Computed values

In experiments on Ga2O3 (R-3c), the electronic permittivity is 3.69 (α, corundum). In experiments on Ga2O3 (R-3c), the refractive index is 2.01 (film, 269 nm, at 633 nm, spectroscopic ellipsometry).
Task: estimate the r2SCAN+D4 result for α-Ga2O3 (R-3c).
Answer: mean electronic relative permittivity 4.006, long-wavelength refractive index (mean over directions) 2.002 and birefringence (extraordinary less ordinary index) -0.030

Task: estimate the r2SCAN result for B4AsP3 (Cm).
Answer: mean electronic relative permittivity 8.817 and long-wavelength refractive index (mean over directions) 2.969

Task: estimate the r2SCAN result for Ba3In2As3P (C2) (remark: doubtful).
Answer: mean electronic relative permittivity 9.100 and long-wavelength refractive index (mean over directions) 3.017

Q: What does LDA give for Na2ZrBr6 (Fm-3m)?
A: The mean electronic relative permittivity is 3.800, the long-wavelength refractive index (mean over directions) is 1.949 and the birefringence (extraordinary less ordinary index) is 0.000.